Simulation summary

Task: estimate the GGA-PBEsol result for BaSrReSnO6 (space group P3m1).
Answer: net moment 0.1 μB per atom

Q: What does WC give for PtNi2 (space group I4/mmm)?
A: The net moment is 0.5 μB per atom.

Q: What does SCAN give for Ce$_{2}$SbO$_{2}$ (space group I4/mmm) (at the lattice parameters of Ce$_{2}$BiO$_{2}$)?
A: The net moment is 0.3 μB per atom.

Q: What does GGA-PBEsol give for Fe$_{2}$Co$_{3}$Pt (space group Cmmm) ((100)-plane biaxial strain: +0.8%)?
A: The net moment is 1.8 μB per atom.

Q: What does GGA-PBEsol give for Fe$_{3}$AlSi (space group Pm$\bar{3}$m)?
A: The net moment is 1.0 μB per atom.

Q: What does rSCAN give for VTeClBr (space group Imm2)?
A: The net moment is 0.5 μB per atom.

Task: estimate the GGA-PBEsol result for CuIn$_{2}$SnO$_{6}$ (space group P$\bar{6}$m2) ((0001) biaxial strain, ε$_{∥}$ = +1%, ε$_{⊥}$ = 0).
Answer: net moment 0.1 μB per atom

Task: estimate the DFT-LDA result for HfZrVTe$_{6}$ (space group P3m1).
Answer: net moment 0.1 μB per atom

Q: What does GGA-PBE give for Sr$_{2}$CoIn$_{3}$ (space group P6$_{3}$/mmc)?
A: The net moment is 0.1 μB per atom.

Task: estimate the GGA-PBE result for Mn$_{3}$ZnN (space group Pm$\bar{3}$m) ((001)-plane biaxial strain: -3%).
Answer: net moment 0.7 μB per atom

Q: What does r²SCAN give for Mg4Ni6O13 (space group Fmm2)?
A: The net moment is 0.0 μB per atom.

Q: What does GGA-PBEsol give for Fe3SO6 (space group R3)?
A: The net moment is 0.4 μB per atom.

Task: estimate the PBE+U result for CsNa$_{7}$Fe$_{2}$O$_{6}$ (space group C2/m).
Answer: net moment 0.5 μB per atom

Q: What does WC give for thiospinel ZnCr$_{2}$S$_{4}$?
A: The net moment is 0.9 μB per atom.
In experiments on ZnCr2S4 (Fd-3m), the saturation moment per atom is 0.8571 μB (single crystal, in a saturating field, 1.5 K, pulsed-field magnetisation).

Task: estimate the PBE+U result for FeNbO3 (space group Cmcm).
Answer: net moment 0.7 μB per atom

Task: estimate the r²SCAN result for Ba$_{4}$Fe$_{2}$O$_{7}$ (space group P2$_{1}$/c).
Answer: net moment 0.0 μB per atom

Task: estimate the GGA-PBE result for CdMnTi$_{2}$O$_{6}$ (space group R3) ((0001)-plane biaxial strain: -0.75%).
Answer: net moment 0.5 μB per atom

Q: What does WC give for Cr$_{2}$PI (space group Pmn2$_{1}$)?
A: The net moment is 0.0 μB per atom.

Task: estimate the PBE+U result for NaZnCoF6 (space group P42nm).
Answer: net moment 0.4 μB per atom

Task: estimate the GGA-PBEsol result for CoFePtNi$_{9}$ (space group P4mm).
Answer: net moment 0.9 μB per atom

Q: What does GGA-PBE give for YbMn$_{2}$Sb$_{2}$ (space group P$\bar{3}$m1)?
A: The net moment is 0.0 μB per atom.

Q: What does r²SCAN+rVV10 give for Co$_{2}$PdPtNi$_{2}$ (space group P3m1) (uniaxial ε_[0001] = +1.6%, ε$_{⊥}$ = 0)?
A: The net moment is 1.0 μB per atom.

Task: estimate the GGA-PBEsol result for MnFePtPd (space group Cmmm) (remark: doubtful).
Answer: net moment 1.8 μB per atom

Q: What does HSE give for SrVO3 (space group Pm-3m) (on the lattice of SrMoO3)?
A: The net moment is 0.2 μB per atom.

Task: estimate the GGA-PBE result for spinel FeCr$_{2}$S$_{4}$ ((001)-plane biaxial strain: -1.5%) (remark: not the ground state).
Answer: net moment 1.4 μB per atom
Experiment gives unstrained FeCr2S4 (spinel, Fd-3m) a saturation moment per atom of 0.227 μB.

Task: estimate the LAK result for Heusler MnRh$_{2}$Ge.
Answer: net moment 1.3 μB per atom
Experiment gives MnRh2Ge (Fm-3m) a net moment of 1.16 μB/atom.

Q: What does DFT-LDA give for MnNiSSe (space group Pmc2$_{1}$) (+1% axial strain in the [100] direction)?
A: The net moment is 0.8 μB per atom.

Q: What does DFT-LDA give for Heusler Co$_{2}$MnSb (space group Fm$\bar{3}$m)?
A: The net moment is 1.4 μB per atom.

Task: estimate the r²SCAN+rVV10 result for FeGa$_{2}$Te$_{4}$ (space group P$\bar{4}$2m) (at 3 GPa).
Answer: net moment 0.0 μB per atom

Q: What does WC give for TaNbCo4 (space group P-3m1) (+2% biaxial strain in the (0001) plane)?
A: The net moment is 0.4 μB per atom.

Task: estimate the PW91 result for SmNd (space group P63/mmc).
Answer: net moment 5.2 μB per atom

Task: estimate the GGA-PBE result for Cr$_{2}$OTeCl$_{2}$ (space group Pmm2).
Answer: net moment 1.1 μB per atom